DFT results

PdNi3B2 (Fmm2), +1% uniaxial strain along [100] | DFT-r2SCAN | V/N: 9 Å^3/atom
tetragonal PtAu₄Li₄ (I4/mmm) | PET-MAD-S 1.6 (machine-learned potential) | V/N: 16 Å^3/atom
Ni2CuIn (Pmmn) | DFT-PBEsol | V/N: 13 Å^3/atom
orthorhombic VTe₃ (Cmcm), under an applied pressure of 1 GPa | rev-vdW-DF2 | V/N: 24 Å^3/atom
Ti2VNi3 (R-3m), +1% uniaxial strain along [1-100] | DFT-r2SCAN | V/N: 13 Å^3/atom
orthorhombic MnS₂ (manganese disulfide) (Fmm2) | DFT (LDA) | V/N: 15 Å^3/atom; vs lab value: MnS2 (Pa-3): volume 18.76 Å³/atom (diffraction)
trigonal ordered GaTe₀.₅Se₀.₅ (P-3m1), P-3m1 configuration, 0% heteroatomic pairs | r2SCAN+D3(BJ) | V/N: 27 Å^3/atom
tetragonal WPt₅ (P4/mmm), under an applied pressure of 16 GPa | EAM (force field) | V/N: 15 Å^3/atom
rhombohedral MgHg₂ZnTe₄ (R3m) | DFT-HSE06 | V/N: 33 Å^3/atom
hexagonal K₂AgAuSe₂ (P-6m2) | r2SCAN+D3(BJ)-ATM | V/N: 27 Å^3/atom
rhombohedral Ti₂Co₃Ir (R-3m) | MS-B86bl | V/N: 13 Å^3/atom
tetragonal Mn₈Ga (I4/mmm) | PET-OMat-S (machine-learned potential) | V/N: 11 Å^3/atom